First-principles data

As measured, ZrO2 (monoclinic, P21/c) has a smallest direct gap of 5.3 eV (electron energy loss spectroscopy). We ran vdW-DF-cx on cubic zirconia and found that its calculated direct band gap is 3.79 eV.